Calculated properties

When La2Au3Si in Pmm2, no. 25 is calculated with GGA-PBEsol, the density of states within about 0.2 eV of the Fermi level is 0.605 states/eV per atom, the shear modulus (Hill average) is 28.62 GPa, the Young's modulus (Hill average) is 77.49 GPa, the Drude plasma energy (mean over directions) is 3.621 eV, the resistivity times mean free path, ρλ (mean over directions) is 17.81 10⁻¹⁶ Ω m² and the Poisson's ratio (Hill average) is 0.354. We ran r²SCAN on alpha-V2O5 in Pmmn (+1.5% biaxial strain in the (100) plane) and found that its energy relative to the unstrained cell is 1.923 meV/atom and its mean in-plane stress, positive in tension is 1.536 GPa. When ScPdSi in P-6m2, no. 187 is calculated with HSE, the formation energy is -1.09 eV/atom. We ran TM on ordered In0.5GaAl0.5O3 in R-3, no. 148 (remark: doubtful: it includes the strain energy of another functional's geometry) and found that its formation energy is -2.12 eV/atom. We ran DFT-LDA on RuRhPt4Al6 in I4/mmm, no. 139 (remark: doubtful: it includes the strain energy of another functional's geometry) and found that its formation energy is -0.95 eV/atom. When TaMoSi3C5 in R3m, no. 160 is calculated with PET-OMat-S (machine-learned potential), the bulk modulus is 195 GPa. We ran GGA-PBEsol on IrNiCuAl3 in P4mm, no. 99 and found that its density of states within about 0.2 eV of the Fermi level is 0.238 states/eV per atom, its shear modulus (Hill average) is 91.76 GPa, its Young's modulus (Hill average) is 235.1 GPa, its elastic constant C11 is 266.9 GPa, its elastic constant C12 is 140.1 GPa and its elastic constant C13 is 139.5 GPa. We ran HSE06+D3(BJ) on SiTe2 in Ibam, no. 72 (at 6 GPa) (remark: without LO-TO splitting) and found that its highest zone-center phonon frequency is 421 cm-1. When MgCd2S2Te in P3m1, no. 156 (+3% biaxial strain in the (0001) plane) is calculated with HSE, the lowest optical phonon at the zone centre (negative if imaginary) is 36.74 cm⁻¹. We ran PBEsol0+SOC on CsSbSTe in R3m and found that its calculated smallest direct gap is 2.410 eV. When LaRhGe3 in I4mm, no. 107 is calculated with GGA-PBEsol, the volume is 19.4 Å³/atom. Experiment gives ZrTe (P-6m2) a volume of 23.63 Å³/atom (diffraction). When ZrTe in P-6m2 is calculated with HSE, the volume is 23.7 Å³/atom. We ran HSE on Pt2SiGe3 in Pn-3m and found that its calculated band gap is 0.00 eV. When BaCaTe2 in P63/mmc is calculated with GGA-PBEsol, the calculated smallest direct gap is 1.958 eV. We ran r²SCAN on PtAu3 in C2/m, no. 12 (-1.2% biaxial strain in the (001) plane) and found that its longest distance from Pt to its first shell of neighbours is 2.904 Å and its strain normal to the (001) plane is 2.057 %. Experimentally, unstrained EuAgSeF (P4/nmm) has a band gap of 2.11 eV (powder, diffuse reflectance spectroscopy). When EuAgSeF in P4/nmm, no. 129 (+3% uniaxial strain along [110]) is calculated with HSE (remark: doubtful), the calculated band gap is 1.25 eV. We ran r²SCAN on ordered Mg0.2Hg0.2Zn0.6Se in R3m, no. 160 and found that its volume is 24.7 Å³/atom. We ran r2SCAN+SOC on Hf2MoPd in Cmmm and found that its density of states within about 0.4 eV of the Fermi level is 0.649 states/eV per atom. When Ag3P11 in Cm is calculated with GGA-PBEsol (remark: doubtful), the static dielectric constant is 13.3. We ran rev-vdW-DF2 on ordered Hf0.5Ti0.5C in Pmmn, no. 59 and found that its volume is 11.2 Å³/atom. We ran PBEsol+DMFT on Fe3PtMn2 in Cmmm, no. 65 and found that its largest lasting moment of a d shell in the paramagnet is 1.329 μB, its largest instantaneous moment of a d shell is 2.469 μB and its mass enhancement of the quasiparticles is 2.547. When ordered Cd0.6Hg0.4S in R3m, no. 160 (-3% uniaxial strain along [0001], other dimensions held) is calculated with SevenNet-l3i5+D3(BJ) (machine-learned potential), the lowest optical phonon at the zone centre (negative if imaginary) is 16.43 cm⁻¹. We ran rVV10 on Sr2SCl2 in R-3m (on the lattice of Sr2SBr2) (remark: without LO-TO splitting) and found that its highest zone-center phonon frequency is 229 cm-1. When LuTiSi in P4/nmm, no. 129 is calculated with GGA-PBEsol, the phonon-limited resistivity at 300 K is 48.4 μΩ cm. We ran r²SCAN on rhombohedral Al4C3 (-1.2% uniaxial strain along [11-20]) and found that its energy relative to the unstrained cell is 1.628 meV/atom and its uniaxial stress, positive in tension is -3.771 GPa. We ran LDA+SOC on Fr2KYCl6 in Fm-3m, no. 225 and found that its bulk modulus is 24 GPa. When Ca2AgInS4 in Cm, no. 8 is calculated with HSE, the calculated smallest direct gap is 1.747 eV. When Ca3WO6 in C2/m, no. 12 (+3% uniaxial strain along [100]) is calculated with r²SCAN, the mean electronic relative permittivity is 4.013 and the long-wavelength refractive index (mean over directions) is 2.003. We ran GGA-PBEsol on RbSiH2 in C2 and found that its formation energy is -0.13 eV/atom. When ordered ZrS0.75Se0.25Te in P3m1, no. 156 (on the lattice of Sn4S3SeTe4) is calculated with HSEsol+SOC (remark: doubtful: the gap is so narrow that the bands may be crossed or inverted), the calculated band gap is 0.10 eV. When TaF4 in I4/mmm, no. 139 is calculated with r2SCAN+D3(BJ), the density of states within about 0.4 eV of the Fermi level is 0.443 states/eV per atom and the highest zone-centre vibration of the computed cell is 646.4 cm⁻¹. When HgGeS in P3m1 is calculated with HSE, the calculated smallest direct gap is 1.693 eV.